DFT results

When the (001) surface of rock-salt TaC (Fm-3m) (11.2 Å film) is calculated with WC, the WF is 3.72 eV. Experiment gives it a work function of 4.3 eV ((001) face, experiment quoted from Aizawa).

When an ultrathin sheet of GeBi₂S₂Te₂ (R3m, No. 160) (2L) is calculated with LDA (remark: doubtful), the WF is 5.49 eV.